{"formula": "Na2ZnCl4", "sg": "Cmmm", "xc": "WC", "volume [Å³/atom]": 24.0}
{"formula": "antiperovskite Sr3PbO", "sg": "Pm-3m", "xc": "hybrid DFT (HSE06)", "volume [Å³/atom]": 27.8, "expt.": "volume = 27.32 Å³/atom (diffraction)"}
{"formula": "monoclinic HgPbSn2Te4", "sg": "P2/m", "xc": "DFT-LDA", "volume [Å³/atom]": 29.9}
{"formula": "rhombohedral BiCaO3", "sg": "R3", "xc": "SevenNet-0 (machine-learned potential)", "volume [Å³/atom]": 15.4}
{"formula": "cubic CuGaMgPt", "sg": "F-43m", "xc": "DFT (PBEsol)", "volume [Å³/atom]": 14.4}
{"formula": "tetragonal AuGaMg2Se4", "sg": "I-42m", "case": "at 6 GPa", "xc": "DFT (r2SCAN)", "volume [Å³/atom]": 23.2}
{"formula": "cubic OPb2SSr6", "sg": "Fm-3m", "xc": "SOGGA11", "volume [Å³/atom]": 34.0}
{"formula": "monoclinic AgAu3Cu2", "sg": "C2/m", "xc": "DFT (PBEsol)", "volume [Å³/atom]": 15.1}